First-principles data

Th2Se5 (Pbcn, orthorhombic), using the r²SCAN-relaxed structure | HISS | calculated energy gap 1.6 eV
ZnAs (Pbca, orthorhombic), using the r²SCAN-relaxed structure | G0W0@PBE | calculated energy gap 0.7 eV [measured: band gap = 0.9 eV (diffuse reflectance)]
Nd3Ga3Ge2O10S3 (P-62c, hexagonal), using the r²SCAN-relaxed structure | HSE06 (remark: 4f levels left out) | calculated energy gap 4.6 eV
2H-WSe2 | r2SCAN0 | calculated energy gap 2.5 eV [measured: band gap = 1.25 eV (an indirect gap, at an unstated temperature)]
strontianite (SrCO3) (Pnma) | HSEsol | calculated energy gap 6.4 eV
PbFCl-type BiOBr | PBE | calculated energy gap 2.4 eV [measured: band gap = 2.8 eV (matlockite (PbFCl type), approximate)]
Bi3(TeO6)(BO3) (P6_3, hexagonal) | rev-vdW-DF2 | calculated energy gap 2.6 eV
CsGdHgSe3 (Cmcm, orthorhombic) | HSEsol | calculated energy gap 2.3 eV [measured: band gap = 2.53 eV (orthorhombic, single crystal, (001) face)]